Calculated properties

PBE+D3(BJ) predicts that AlBN2 in P-6m2, hexagonal has a lattice parameter a of 2.868 Å, a lattice constant c of 6.827 Å, a crystal density of 2.246 g/cm^3 and an avg. NN distance rNN of 1.656 Å.
PBE+D3(BJ) gives TiPtS2Se2 in P2/m (on the lattice of SnPtS2Se2) a Hill-averaged shear modulus GH of 17.59 GPa and a Hill Young's modulus EH of 42.59 GPa.
MACE-MPA-0 (machine-learned potential) gives Co2Pt2GaGe in P-6m2, hexagonal a formation energy from the elements of -0.23 eV/atom.
PW91 gives K2NiO2 in I4/mmm, tetragonal (-3.6% isotropic strain within the (001) plane) a mean atomic volume of 19.1 Å3/atom. Measurements on unstrained K2NiO2 (I4/mmm) find a volume of 20.06 Å³/atom (diffraction).
PET-MAD-S 1.6+D3(BJ) (machine-learned potential) predicts that GaAl7P8 in R3m (+2% biaxial strain in the (11-20) plane) has a mean atomic volume of 20.8 Å3/atom.
SevenNet-0 (machine-learned potential) predicts that NaPb2S6I in Fm-3m has a formation energy from the elements of 0.25 eV/atom.
DFT (PBE) predicts that Mg4SeTe3 in P3m1, trigonal (-0.5% isotropic strain within the (0001) plane) has a mean atomic volume of 32.3 Å3/atom.
DFT-LDA predicts that HfWO5 in Pc (remark: doubtful: it includes the strain energy of another functional's geometry) has a formation energy from the elements of -2.93 eV/atom.
DFT (PBE) gives SiGe11 in P3m1, trigonal (uniaxial [11-20] strain of +1.5%) a lattice parameter a of 4.044 Å, a lattice constant c of 19.97 Å, a crystal density of 4.811 g/cm^3, an avg. NN distance rNN of 2.475 Å, a minimum first-shell coordination distance d_min of Si of 2.444 Å and a largest Si–ligand distance in the first coordination shell of 2.477 Å.
non-SCC DFTB (tight binding) predicts that w-BN (+2.4% isotropic strain within the (0001) plane) has a lowest zone-center optical phonon frequency (negative if imaginary) of 455.9 cm⁻¹.
LDA+U predicts that Pb2ZrTiO6 in Pmm2, orthorhombic (+1% isotropic strain within the (001) plane) has a me* of 0.32 m₀.
HSE06@PBE predicts that SnGeSe2 in Pmc21 (+2% uniaxial strain along [100], other dimensions held) has a computed lowest direct band-gap energy E_dir of 1.148 eV.
DFT (PBEsol) predicts that Hf2ZrTiO8 in Cm, monoclinic ((010) biaxial strain, ε∥ = -3%, ε⊥ = 0) has a me* of 0.83 m₀.
DFT-LDA predicts that WC-type NbN in P-6m2 has a density of states N(E) averaged over approximately EF ± 0.2 eV of 0.123 states/eV per atom.
DFT (PBEsol) predicts that Hg2SeTe in P3m1, trigonal (constrained to the Cd2SeTe lattice) has a lowest zone-center optical phonon frequency (negative if imaginary) of 28.39 cm⁻¹.
DFT (PBEsol) predicts that K6CSe in R-3m, rhombohedral has a crystal density of 1.566 g/cm^3, an avg. NN distance rNN of 3.048 Å, a lattice parameter a of 5.293 Å, a lattice constant c of 42.68 Å and a mean distance between the K site and its first-shell neighbors of 3.132 Å.